Simulation summary

ZrGeO4 (I41/a), La substituting for Zr, 1 in 4 by r2SCAN -> theoretical widest gap near the Fermi level 4.190 eV, theoretical gap between filled and empty levels 0.000 eV
rock-salt ZnO, Hf_Zn defect, 1 in 27 by SCAN+rVV10 -> theoretical widest gap near the Fermi level 1.336 eV, theoretical gap between filled and empty levels 0.000 eV [lab value: ZnO (phase not stated): band gap = 3.4 eV (intrinsic, undoped)]
ordered In0.125Ga0.875As0.0625P0.9375 (Pm) by evGW@r2SCAN -> theoretical widest gap near the Fermi level 1.955 eV, theoretical gap between filled and empty levels 1.955 eV
GeS2 (P4_2/nmc), Sn_Ge defect, 1 in 8 by GW (G₀W₀@PBEsol) -> theoretical widest gap near the Fermi level 2.379 eV, theoretical gap between filled and empty levels 2.379 eV [lab value: undoped GeS2 (amorphous): optical gap = 3.07 eV (298 K, Tauc gap)]
ordered YSc0.5Ga0.5N2 (C2/m), Y_Sc[0] defect, 32-atom cell by HSE06 -> theoretical widest gap near the Fermi level 1.609 eV, theoretical gap between filled and empty levels 1.609 eV
GaInS3 (P6_1), Si_Ga defect, 1 in 6 by HSE06 -> theoretical widest gap near the Fermi level 2.551 eV, theoretical gap between filled and empty levels 0.000 eV [lab value: undoped GaInS3 (P61): band gap = 2.73 eV (imaging spectroscopic ellipsometry)]
Cu2HgSiS4 (Pmn21), Ga substituting for Hg, 1 in 4 by PBEsol -> theoretical widest gap near the Fermi level 0.387 eV, theoretical gap between filled and empty levels 0.000 eV
K2RbTeH (P4/mmm) by PBEsol -> theoretical widest gap near the Fermi level 2.637 eV, theoretical gap between filled and empty levels 2.637 eV
BaTiO3 (C2221), Na substituting for Ba (site 2 of 2), 1 in 6 by GW (G₀W₀@r2SCAN) (remark: doubtful) -> theoretical widest gap near the Fermi level 1.757 eV [lab value: undoped BaTiO3 (tetragonal perovskite): band gap = 3.2 eV (approximate value)]
2H delafossite AlCuO2 by HSE06 -> theoretical widest gap near the Fermi level 3.500 eV, theoretical gap between filled and empty levels 3.500 eV
ScO (R-3m), Ta_Sc defect (6-fold site), 12.5% Ta by r2SCAN0+SOC (remark: doubtful) -> theoretical widest gap near the Fermi level 0.881 eV, theoretical gap between filled and empty levels 0.881 eV
chalcopyrite ZnSiAs2 (I-42d) by RS-DDH -> theoretical widest gap near the Fermi level 1.662 eV, theoretical gap between filled and empty levels 1.662 eV [lab value: band gap = 1.7 eV]
Zn2HgSeTe2 (Pm), Cd_Zn defect (site 4 of 4), 12.5% Cd by HSE06 -> theoretical widest gap near the Fermi level 0.918 eV, theoretical gap between filled and empty levels 0.918 eV
Hg3Zn5S3Se5 (P3m1) by r2SCAN+rVV10 -> theoretical widest gap near the Fermi level 0.338 eV, theoretical gap between filled and empty levels 0.338 eV
Mo2AlTlO8 (P-3m1), Ar_i[0] defect, 36-atom cell by r2SCAN0 -> theoretical widest gap near the Fermi level 6.242 eV, theoretical gap between filled and empty levels 6.242 eV
As2Se3 (C2/m), W_As defect (3-fold site), 1 in 12 by rVV10 -> theoretical widest gap near the Fermi level 0.473 eV, theoretical gap between filled and empty levels 0.000 eV [lab value: undoped As2Se3 (amorphous): optical gap = 1.7 eV (optical absorption edge)]
Sn2Sr3O7 (Cmcm), Te_Sn defect, 1 in 4 by DD-PBE0 -> theoretical widest gap near the Fermi level 3.065 eV, theoretical gap between filled and empty levels 3.065 eV
PbSe3 (Pnma), V_Pb[0] defect, 32-atom cell by HSE06 -> theoretical widest gap near the Fermi level 0.454 eV, theoretical gap between filled and empty levels 0.000 eV
ordered In0.875Ga0.125Te0.25Se0.75 (Pm), V_In[0] defect (site 2 of 7), 32-atom cell by HISS -> theoretical widest gap near the Fermi level 1.155 eV, theoretical gap between filled and empty levels 0.000 eV
petedunnite (ZnCaSi2O6), Ga_Si defect, 1 in 8 by HSE06 -> theoretical widest gap near the Fermi level 3.895 eV, theoretical gap between filled and empty levels 1.876 eV, net spin moment of the cell 1 μB, largest spin moment on one atom 0.779 μB
rock-salt MgSe (Fm-3m), Hf substituting for Mg, 1 in 16 by mBJ (remark: doubtful: the moment doesn't fit the electron count, so bands are partly filled on this k-mesh) -> theoretical widest gap near the Fermi level 2.761 eV, theoretical gap between filled and empty levels 0.000 eV [lab value: undoped MgSe (zincblende, F-43m): band gap = 4.0 eV]
SnGa2ZnN4 (I-4), Zn_Sn[0] defect, 40-atom cell by HSE06 (remark: doubtful: the k-mesh, or the interpolation on it, may be too coarse) -> theoretical widest gap near the Fermi level 1.753 eV, net spin moment of the cell 0.250 μB, largest spin moment on one atom 0.047 μB
orthorhombic AlAgO2, In_Al defect, 1 in 8 by r2SCAN -> theoretical widest gap near the Fermi level 1.024 eV, theoretical gap between filled and empty levels 1.024 eV [lab value: undoped AlAgO2 (orthorhombic β, Pna21): band gap = 2.95 eV]
monoclinic Sc2O3, Au_Sc defect (site 2 of 3), 1 in 12 by r2SCAN+D3(BJ) -> theoretical widest gap near the Fermi level 2.690 eV, theoretical gap between filled and empty levels 2.690 eV [lab value: undoped Sc2O3 (Ia-3): optical gap = 5.65 eV (polycrystal, Tauc analysis of the UV absorption edge)]
Zn6SSe2Te3 (Cm) by LDA -> theoretical widest gap near the Fermi level 0.244 eV, theoretical gap between filled and empty levels 0.244 eV
Se (P2_12_12_1), V_Se[0] defect (site 1 of 4), 32-atom cell by rVV10 -> theoretical widest gap near the Fermi level 1.066 eV, theoretical gap between filled and empty levels 1.066 eV [lab value: undoped Se (P3121): band gap = 1.8 eV (0 K)]
ZnCd5Se5Te (Pmm2), Sb_Cd defect (site 5 of 5), 1 in 10 by HSE06 -> theoretical widest gap near the Fermi level 1.160 eV, theoretical gap between filled and empty levels 0.000 eV
RbFrSb3 (Fmmm), P_Sb defect (site 1 of 2), 1 in 18 by HISS -> theoretical widest gap near the Fermi level 0.536 eV, theoretical gap between filled and empty levels 0.536 eV
ordered In0.5Ga0.5S0.5Te0.5, Te_S[0] defect in a sheet, 36-atom cell by r2SCAN -> theoretical widest gap near the Fermi level 2.078 eV, theoretical gap between filled and empty levels 2.078 eV
MgZn3Se2Te2 (Cm), P substituting for Te (next to 2 Mg and 2 Zn), 25% P by LDA -> theoretical widest gap near the Fermi level 0.420 eV, theoretical gap between filled and empty levels 0.000 eV
In2GaAlO6 (P1) by r2SCAN -> theoretical widest gap near the Fermi level 2.457 eV, theoretical gap between filled and empty levels 2.457 eV
orthorhombic perovskite AlScO3 by PBEsol -> theoretical widest gap near the Fermi level 4.670 eV, theoretical gap between filled and empty levels 4.670 eV